Within LDA, V$_{4}$Ni (C2/m, monoclinic) (+3% biaxial strain in the (001) plane) is found to have a density of states within about 0.2 eV of the Fermi level of 1.087 states/eV per atom.

Within PBEsol, SnSi$_{2}$Ge$_{3}$ (P3m1, trigonal) is found to have a formation energy of 0.1 eV/atom.

beta-gold monoselenide (+1.5% uniaxial strain along [001]) was studied in optB88-vdW (remark: without LO-TO splitting), where its highest zone-center phonon equals 208 cm-1.

Within PBEsol, Pd2InAl (P4/mmm) is found to have a resistivity at 300 K of 9 μΩ cm.

Within r2SCAN, AgSnF$_{6}$ (P-1, triclinic) (+3% biaxial strain in the (001) plane) (remark: without LO-TO splitting) is found to have a highest zone-center phonon of 598 cm-1.

In the lab, Ac2O3 (P-3m1) at ambient pressure shows a volume of 18.16 Å³/atom (diffraction). Ac2O3 (P-3m1) (at 12 GPa) was studied in r2SCAN, where its volume equals 17 Å³/atom.

Within PET-OMAD-S (machine-learned potential), InGaAsP (I2$_{1}$2$_{1}$2$_{1}$, orthorhombic) is found to have a formation energy of -0.3 eV/atom.

ullmannite-type IrSbSe (P2$_{1}$3, cubic) was studied in r2SCAN, where its volume equals 20 Å³/atom.